Simulation summary

1. SrCO3 (R3m, rhombohedral), uniaxially strained by +2% along [1-100]: LDA relative permittivity ε_r (electronic contribution, averaged over directions) 2.898, n_∞ (orientational average) 1.702 [measured: unstrained SrCO3 (aragonite type, Pnma): refractive index 1.62 (average over the principal directions)]
2. CsRbLi2Mg2O4 (Cm, monoclinic): PBEsol relative permittivity ε_r (electronic contribution, averaged over directions) 3.375, n_∞ (orientational average) 1.837
3. Mg2BeHgZn2Te4S2 (P1, triclinic): PBEsol (remark: doubtful) relative permittivity ε_r (electronic contribution, averaged over directions) 7.774, n_∞ (orientational average) 2.788
4. Al3AsSb2 (I-4m2, tetragonal): PBEsol (remark: doubtful) relative permittivity ε_r (electronic contribution, averaged over directions) 11.62, n_∞ (orientational average) 3.410
5. CuAl2AsSe2 (I-4m2, tetragonal): PBEsol (remark: doubtful) relative permittivity ε_r (electronic contribution, averaged over directions) 8.956, phonon thermal conductivity κ_ph in the plane normal to c at 300 K 10.99 W/m·K, n_∞ (orientational average) 2.993
6. Ba2PoTe (P4/mmm, tetragonal): PBEsol relative permittivity ε_r (electronic contribution, averaged over directions) 6.679, n_∞ (orientational average) 2.584
7. AlB2N2P (I-4m2, tetragonal): HLE16 relative permittivity ε_r (electronic contribution, averaged over directions) 6.072, n_∞ (orientational average) 2.464
8. Ca2ScNbO6 (Fm-3m, cubic): LDA relative permittivity ε_r (electronic contribution, averaged over directions) 5.131, n_∞ (orientational average) 2.265, birefringence (n_e − n_o) 0.000
9. Sr2AsCl (R-3m): PBEsol (remark: doubtful) relative permittivity ε_r (electronic contribution, averaged over directions) 5.987, n_∞ (orientational average) 2.447
10. Bi6WO12 (R-3): r²SCAN+D3(BJ) relative permittivity ε_r (electronic contribution, averaged over directions) 6.150, n_∞ (orientational average) 2.480, birefringence (n_e − n_o) -0.014
11. Li3BrI2 (Imm2): PBEsol+D3(BJ) relative permittivity ε_r (electronic contribution, averaged over directions) 3.108, n_∞ (orientational average) 1.763
12. Hf3N4 (C2/m), -0.75% biaxial strain in the (001) plane: PBEsol (remark: doubtful) relative permittivity ε_r (electronic contribution, averaged over directions) 10.23, n_∞ (orientational average) 3.199
13. BaAl2O4 (I4_1/a, tetragonal): EV93 relative permittivity ε_r (electronic contribution, averaged over directions) 3.670, n_∞ (orientational average) 1.916, birefringence (n_e − n_o) -0.024 [measured: BaAl2O4 (P63): refractive index 1.683 (at 589 nm)]
14. TiO2 (Pna2_1, orthorhombic), uniaxially strained by -1% along [010]: r2SCAN relative permittivity ε_r (electronic contribution, averaged over directions) 2.985, n_∞ (orientational average) 1.728 [measured: unstrained TiO2 (P42/mnm): electronic permittivity 6.34 (average over crystal directions); unstrained TiO2 (anatase, I41/amd): refractive index 2.554 (at 589 nm)]
15. ZnHOF (Cm, monoclinic): r2SCAN relative permittivity ε_r (electronic contribution, averaged over directions) 2.576, n_∞ (orientational average) 1.605
16. Zn4InGaO7 (P6_3/mmc, hexagonal), (11-20) plane strained biaxially by -2.4%: PBEsol (remark: doubtful) relative permittivity ε_r (electronic contribution, averaged over directions) 4.734, n_∞ (orientational average) 2.176
17. Hg3PI3 (Pm): PBEsol (remark: doubtful) relative permittivity ε_r (electronic contribution, averaged over directions) 8.014, n_∞ (orientational average) 2.831
18. Li2SiF6 (P-31m, trigonal): LDA relative permittivity ε_r (electronic contribution, averaged over directions) 2.067, n_∞ (orientational average) 1.438, birefringence (n_e − n_o) 0.001
19. Al5P2As3 (I-4m2, tetragonal), (110) plane strained biaxially by +2%: r²SCAN+D3(BJ)-ATM relative permittivity ε_r (electronic contribution, averaged over directions) 7.927, n_∞ (orientational average) 2.816
20. ZnCd2S3 (Cmc2_1, orthorhombic): SG4 relative permittivity ε_r (electronic contribution, averaged over directions) 6.126, n_∞ (orientational average) 2.475
21. RbScC2S2O4 (P-1, triclinic): PBEsol relative permittivity ε_r (electronic contribution, averaged over directions) 3.538, n_∞ (orientational average) 1.881
22. Sr2La2Ag2Se3S3 (Cm, monoclinic): PBEsol (remark: doubtful) relative permittivity ε_r (electronic contribution, averaged over directions) 7.485, n_∞ (orientational average) 2.736
23. Pb2CdS3 (Immm, orthorhombic): r2SCAN relative permittivity ε_r (electronic contribution, averaged over directions) 11.53, n_∞ (orientational average) 3.396
24. RbIBr (C2/m, monoclinic): PBEsol relative permittivity ε_r (electronic contribution, averaged over directions) 3.610, n_∞ (orientational average) 1.900